According to PBEsol, cubic perovskite KBiO₃ has a volume of 15 A^3/atom.

At the PBE+U level, TbGdFe₈B₂ (P6/mmm) shows a volume of 13 A^3/atom.

According to LDA, MgZnO₂ (Imma) has a volume of 9 A^3/atom.

According to PBEsol, Na₃BN₂ (P2₁/c) (biaxially strained by +0.8% in the (100) plane) has a volume of 14 A^3/atom. In experiments on unstrained Na3BN2 (P21/c), the volume is 13.87 Å³/atom (diffraction).